Computed values

- Li3Sb (Fm-3m), +5.4% shear strain between [001] and [110]: GW (G0W0@LDA) computed smallest direct gap 2.769 eV; vs experiment: Li3Sb (Fm-3m): smallest direct gap = 3.1 eV (film, optical)
- antifluorite Rb2S (Fm-3m), +2.25% uniaxial strain along [001]: DFT (PBE) (remark: doubtful) hole mass (harmonic mean over directions) 2.681 m_e
- bcc Sn (Im-3m): revPBE density of states within about 0.2 eV of the Fermi level 0.571 states/eV per atom, mean Fermi velocity 15.00 10⁵ m/s
- hcp Zn, +2.4% biaxial strain in the (0001) plane, other dimensions held: PBEsol+D3(BJ) mean Fermi velocity 12.71 10⁵ m/s, Drude plasma energy (mean over directions) 9.287 eV, Drude plasma energy (in the basal plane) 8.093 eV, Drude plasma energy (along c) 11.30 eV, resistivity times mean free path, ρλ (mean over directions) 8.542 10⁻¹⁶ Ω m², resistivity times mean free path, ρλ (in the basal plane) 10.29 10⁻¹⁶ Ω m²; vs experiment: unstrained Zn (P63/mmc): plasma energy = 10.01 eV, plasma energy = 10 eV
- hexagonal SrZn5 (P6/mmm): DFT (PBEsol) density of states within about 0.2 eV of the Fermi level 0.374 states/eV per atom, Drude plasma energy (mean over directions) 5.994 eV, Drude plasma energy (in the basal plane) 5.675 eV, Drude plasma energy (along c) 6.587 eV, resistivity times mean free path, ρλ (mean over directions) 12.22 10⁻¹⁶ Ω m², resistivity times mean free path, ρλ (in the basal plane) 12.97 10⁻¹⁶ Ω m²
- tetragonal Sc2BC2 (I4/mmm): DFT (PBEsol) resistivity times mean free path, ρλ (along c) 10.12 10⁻¹⁶ Ω m²
- cubic BAs (F-43m): HSE06@PBE computed band gap 1.83 eV; vs experiment: band gap = 1.82 eV (zincblende)
- cubic K2SnF6 (Fm-3m): DFT (r2SCAN) density 3.484 g/cm³, mean distance to the nearest neighbour 2.197 Å, lattice constant a 8.400 Å, mean distance from the Sn site to its 6 nearest neighbours 1.975 Å